First-principles data

Experiment gives Nb3B4 (Immm) a = 3.137, b = 3.305, c = 14.82 Å (diffraction, on the paper's own axes). Experiment gives unstrained Nb3B4 (Immm) a density of 7.32 g/cm³ (X-ray). At the DFT (r2SCAN) level, Nb3B4 (space group Immm) (+1.6% (010) biaxial strain) shows a cell length a of 3.194 Å, a length of lattice vector b of 3.268 Å, a c-axis lattice parameter of 14.32 Å, a volumetric mass density of 7.154 g/cm^3, an average nearest-neighbor distance of 2.090 Å and a minimum distance from Nb to its nearest neighbors of 2.379 Å.

When unstrained ZnO (wurtzite, P63mc) is measured, the band gap is 3.37 eV (bulk). According to HSEsol, B1 zinc oxide (uniaxially strained by -1.5% along [111], zero transverse strain) has a calculated lowest direct band-gap energy E_dir of 3.917 eV.

According to hybrid DFT (HSE06), SrSc2O4 (space group Ama2) has a conduction-band effective mass of 0.53 m₀.

According to DFT (PBEsol), Tl8Al (space group I4/mmm) (remark: without LO-TO splitting) has a highest Γ-point phonon frequency of 114 cm-1.